DFT results

- Sb (Pm-3m): PBE mass density 6.777 g/cc, mean nearest-neighbour (NN) spacing 3.102 Å, a-axis lattice constant 3.102 Å, ⟨d⟩ from the Sb site to its 6 NNs 3.102 Å; vs measured: a = 3.16 Å (diffraction); Sb (R-3m): density 6.7 g/cm³ (cast)
- orthorhombic potassium niobate, Amm2 symmetry before relaxation: PBEsol mass density 4.669 g/cc, mean nearest-neighbour (NN) spacing 2.075 Å, a-axis lattice constant 3.960 Å, b 5.677 Å, cell parameter along the c axis 5.695 Å, d_min(Nb–any atom) 1.884 Å; vs measured: density 4.64 g/cm³ (298 K), a = 4.007 Å (perovskite, on the paper's own axes)
- ordered SnS₀.₅Se₀.₅ (#166): r2SCAN mass density 5.591 g/cc, mean nearest-neighbour (NN) spacing 2.939 Å, a-axis lattice constant 4.184 Å, cell parameter along the c axis 20.47 Å, ⟨d⟩ from the Sn site to its 6 NNs 2.958 Å
- Cs₂TlNiF₆ (#225): LDA mass density 6.472 g/cc, mean nearest-neighbour (NN) spacing 2.187 Å, a-axis lattice constant 8.706 Å, ⟨d⟩ from the Ni site to its 6 NNs 1.888 Å
- ThBiSe (P4/nmm): PBEsol mass density 10.60 g/cc, mean nearest-neighbour (NN) spacing 2.992 Å, a-axis lattice constant 4.323 Å, cell parameter along the c axis 8.716 Å, ⟨d⟩ from the Bi site to its 8 NNs 3.218 Å
- vanadium disulfide (VS₂) (#164): PBE+D3(BJ) mass density 3.974 g/cc, mean nearest-neighbour (NN) spacing 2.338 Å, a-axis lattice constant 3.147 Å, cell parameter along the c axis 5.606 Å, ⟨d⟩ from the V site to its 6 NNs 2.338 Å; vs measured: a = 3.22, c = 5.75 Å
- Pt₆GeSi₂ (#157): PBEsol mass density 16.30 g/cc, mean nearest-neighbour (NN) spacing 2.431 Å, a-axis lattice constant 6.612 Å, cell parameter along the c axis 3.495 Å, average distance from the Pt site to its first coordination shell 2.784 Å
- ordered Al₀.₂Sc₀.₈N (#87): PBEsol mass density 4.318 g/cc, mean nearest-neighbour (NN) spacing 2.154 Å, a-axis lattice constant 6.938 Å, cell parameter along the c axis 4.423 Å, ⟨d⟩ from the Al site to its 6 NNs 2.155 Å
- Cd₂Zn₃S₃Se₂ (#160): PBEsol mass density 4.955 g/cc, mean nearest-neighbour (NN) spacing 2.399 Å, a-axis lattice constant 3.978 Å, cell parameter along the c axis 49.52 Å, ⟨d⟩ from the Cd site to its 4 NNs 2.553 Å
- GaBBi₂ (#156): PBE mass density 7.693 g/cc, mean nearest-neighbour (NN) spacing 2.507 Å, a-axis lattice constant 4.180 Å, cell parameter along the c axis 7.111 Å, ⟨d⟩ from the B site to its 4 NNs 2.494 Å
- NaCl-type cesium iodide, +1.5% biaxial strain parallel to (001): PBEsol mass density 3.761 g/cc, mean nearest-neighbour (NN) spacing 3.810 Å, shortest bond length from Cs to its first coordination sphere 3.810 Å, largest Cs–ligand distance in the first coordination shell 3.880 Å, ε⊥ (normal to the (001) plane) -0.309 %; vs measured: unstrained CsI (cubic, Pm-3m): density 4.51 g/cm³ (298 K)
- HfSeTe (#12), Cm site ordering, fraction of unlike pairs = 58%: PBE+D3(BJ) mass density 7.959 g/cc, mean nearest-neighbour (NN) spacing 2.733 Å